GGA-PBEsol predicts that Bi substituting for Sb in NbSiSb (P4/nmm) (1 in 8) has a substitutional energy of 0.8 eV.
GGA-PBEsol predicts that YAuAgAl (F-43m) (remark: without LO-TO splitting) has an ω_max(Γ) of 202 cm⁻¹.
B3LYP gives wurtzite indium(III) arsenide a computed width of the largest electronic gap close to EF of 0.316 eV and a computed E_LUMO − E_HOMO of 0.316 eV. In the lab, InAs (wurtzite, P63mc) shows a band gap of 0.44 eV (nanostructure, 300 K, polarized photocurrent spectroscopy).
GGA-PBEsol gives Ca at the Fe position (next to 4 Fe and 4 Ge) in D03 Fe3Ge (site fraction 1/24) a mean density of states in a window of roughly ±0.4 eV centred on EF of 0.901 states/eV per atom, a spin polarization near the Fermi level of -8.53 %, a net spin magnetic moment per cell of 40.51 μB and a highest spin magnetic moment among all atomic sites of 2.519 μB.
GGA-PBEsol predicts that the Zr2GaC (11-20) surface (R-3m, #166) (8.2 Å thick layer) has a mean density of states in a window of roughly ±0.2 eV centred on EF of 0.683 states/eV per atom.
r²SCAN gives the (100) surface of HfGaAl (P4/nmm) (7.7 Å film) a specific surface energy of 1.7 J/m2.
DFT-LDA predicts that a (110)-oriented film of CaScZnGa (~7 Å thick) has a WF of 3.7 eV.
DFT-LDA gives neutral interstitial Zn in Ca5MgZn2 (Fmmm, #69) (32-atom supercell) a mean density of states in a window of roughly ±0.4 eV centred on EF of 0.968 states/eV per atom.
r2SCAN+D3(BJ) gives the Sr6GeN2 (010) surface (C2/m, #12) (5.3 Å thick layer) a mean density of states in a window of roughly ±0.2 eV centred on EF of 0.418 states/eV per atom.
PBEsol+DMFT gives TaW2Mo2 (R-3m, #166) a computed band gap of 0.0 eV.
HSE predicts that the Hf5MnFe4 (110) surface (P4/mmm, #123) (8.8 Å thick layer) (remark: doubtful: it includes the strain energy of another functional's geometry) has a specific surface energy of 1.4 J/m2.
LAK predicts that Fe at the Ru position (site 3 of 6) in Ru6NiCu2Al5 (P4mm, #99) (dopant: Fe, 16.7%) has a spin polarization near the Fermi level of -30.01 % and a highest spin magnetic moment among all atomic sites of 2.561 μB.